Calculated properties

Pb2SSe, two-dimensional (2D) nanosheet, +1% uniaxial strain in its plane, at right angles to a shortest lattice vector
functional: HSE06@PBE
calculated lowest direct bandgap: 1.907 eV

NaSb2NbO6 (P4mm)
functional: DFT (PBE)
remark: doubtful: it includes the strain energy of another functional's geometry
ΔEf: -1.59 eV atom⁻¹

B2 ScAg (Pm-3m)
functional: r2SCAN meta-GGA
average DOS within approximately ±0.2 eV of the Fermi level: 0.709 states/eV per atom
⟨vF⟩: 5.276 10⁵ m/s
G_Hill: 32.61 GPa
polycrystalline Young's modulus (Hill): 87.24 GPa
elastic stiffness constant C11: 113.6 GPa
elastic stiffness constant C12: 77.38 GPa

N3Nb2Zr4 (C2/m, monoclinic)
functional: DFT (PBE)
average nearest-neighbor distance at the 3-coordinate Zr site: 2.267 Å

anhydrite (CaO4S) (Cmcm, orthorhombic), -4.5% biaxial strain in the (010) plane, other dimensions held
functional: DFT (PBEsol)
average distance from each atom to its closest neighbor: 1.599 Å
minimum first-shell distance around S: 1.474 Å
longest S–X distance (X = first-shell neighbor): 1.476 Å

HfMnO3 (R3c, rhombohedral)
functional: DFT (PBE)
ΔEf: -2.66 eV atom⁻¹

1T-Se2Sn (P-3m1, trigonal), -2% biaxial strain in the (0001) plane
functional: PBE+D3(BJ)
lowest ω_opt(Γ) (< 0 if imaginary): 122.3 cm^-1

Ag3AsSe3 (R3c)
functional: PET-OMat-S+D3(BJ) (machine-learned potential)
remark: doubtful: it relaxed to a cell whose proportions differ from the given one's by over 8%
cell volume per atom: 22.1 Å^3/atom
expt.: volume = 23.06 Å³/atom (diffraction)

AgAuPd2Sn2 (P3m1, trigonal)
functional: DFT (PBEsol)
average DOS within approximately ±0.2 eV of the Fermi level: 0.333 states/eV per atom

hexagonal-diamond Ge (P63/mmc), +1% uniaxial strain along [11-20]
functional: DFT (PBE)
lowest ω_opt(Γ) (< 0 if imaginary): 51.90 cm^-1

Mg3CdZn2Te6 (P3m1)
functional: MS2
electron effective mass: 0.13 m0

CO6Si2 (C222, orthorhombic), at 7.5 GPa
functional: AM05
mh* (harmonic average over directions): 2.086 m0

Al2CGeMg (P3m1, trigonal)
functional: WC
average DOS within approximately ±0.2 eV of the Fermi level: 0.165 states/eV per atom

SrCaZr2O6 (P4/mmm)
functional: rigid-ion Morse (force field)
cell volume per atom: 14.2 Å^3/atom

As2B3InN2 (P3m1, trigonal)
functional: rev-vdW-DF2
cell volume per atom: 12.6 Å^3/atom

Se2MoO9 (P-3m1)
functional: PET-OMat-S (machine-learned potential)
G_Hill: 118.5 GPa
polycrystalline Young's modulus (Hill): 270.3 GPa
elastic stiffness constant C11: 282.9 GPa
elastic stiffness constant C12: 30.90 GPa
elastic stiffness constant C13: 68.94 GPa
elastic stiffness constant C33: 223.5 GPa

tausonite (O3SrTi)
functional: DFT (PBE)
lowest ω_opt(Γ) (< 0 if imaginary): -135.1 cm^-1

AuCl6Cs2In (Pmn21, orthorhombic), at 4 GPa
functional: SevenNet-l3i5+D3(BJ) (machine-learned potential)
cell volume per atom: 26.2 Å^3/atom

CaMg2Sb2 (P-3m1)
functional: DFT (PBE)
electron effective mass: 0.30 m0

KBiHf2O6 (P4/mmm)
functional: MACE-MPA-0 (machine-learned potential)
ΔEf: -2.77 eV atom⁻¹

MgO8W2Zn (P2, monoclinic)
functional: DFT (PBE)
electron effective mass: 1.67 m0

Pb (Fm-3m)
functional: PET-OMat-S (machine-learned potential)
G_Hill: 6.07 GPa
polycrystalline Young's modulus (Hill): 17.36 GPa
elastic stiffness constant C11: 46.91 GPa
elastic stiffness constant C12: 38.56 GPa
elastic stiffness constant C44: 7.79 GPa
expt.: shear modulus = 5.4 GPa, Young's modulus = 15.9 GPa (fcc), C11 = 49.5 GPa (single crystal), C12 = 39 GPa (fcc), C44 = 14 GPa (single crystal, 298 K)

O6SnSr2Ti (Fm-3m, cubic)
functional: DFT (PBEsol)
unit-cell edge length a: 7.952 Å
mass density: 5.784 g/cm^3
average distance from each atom to its closest neighbor: 2.122 Å

NiRu (Pm-3m, cubic), on the lattice of NiAl
functional: DFT (PBEsol)
average distance from each atom to its closest neighbor: 2.479 Å
average nearest-neighbor distance at the 8-coordinate Ru site: 2.479 Å

NiPtSi2 (Pmn21, orthorhombic), at 3 GPa
functional: DFT (PBE)
calculated energy gap: 0.00 eV

CdMg2O4Zn (P4/mmm, tetragonal)
functional: SevenNet-l3i5 (machine-learned potential)
G_Hill: 68.09 GPa
polycrystalline Young's modulus (Hill): 178.6 GPa
elastic stiffness constant C11: 234.2 GPa
elastic stiffness constant C12: 121.1 GPa
elastic stiffness constant C13: 117.6 GPa
elastic stiffness constant C33: 241.3 GPa

O5Ta2 (Cmmm, orthorhombic), -2% biaxial strain in the (100) plane
functional: HSE06@PBE
calculated lowest direct bandgap: 4.569 eV
expt.: unstrained O5Ta2 (Amm2): band gap = 4.0 eV (powder, diffuse reflectance)

BaMn2Sb2 (I4/mmm, tetragonal), -2.4% uniaxial strain along [110]
functional: DFT (PBEsol)
remark: not the ground state
average DOS within approximately ±0.2 eV of the Fermi level: 0.896 states/eV per atom
spin polarization near the Fermi level: -34.57 %
largest single-site spin moment (m_max): 3.363 μB
strain-induced change in total energy: 2.055 meV/atom
tension-positive uniaxial stress: -1.184 GPa
expt.: unstrained BaMn2Sb2 (tetragonal ThCr2Si2-type, I4/mmm): ordered moment = 3.83 μB (single crystal, for Mn, 6 K, single-crystal neutron diffraction)

Mg2SnGeO6 (R3)
functional: DFT-LDA
calculated lowest direct bandgap: 3.300 eV

AlCo (C2/m, monoclinic), no spin
functional: DFT (PBEsol)
average DOS within approximately ±0.2 eV of the Fermi level: 0.807 states/eV per atom

PtTe2, two-dimensional (2D) nanosheet, +4% biaxial strain in its plane
functional: revPBE
remark: without LO-TO splitting
maximum zone-center phonon frequency (no LO-TO splitting): 163 cm^-1

Co3Ge2SiTa3 (P-6, hexagonal)
functional: r2SCAN meta-GGA
ΔEf: -0.37 eV atom⁻¹